Computed values

With PET-OMAD-S (machine-learned potential), we obtain for rock-salt InP a volume of 20.4 Å³/atom. As measured, InP (F-43m) has a volume of 25.03 Å³/atom (diffraction). Calculations on ordered Si$_{0.5}$Ge$_{0.5}$ in Pm, #6 with GFN1-xTB (tight binding) yield a volume of 23.1 Å³/atom.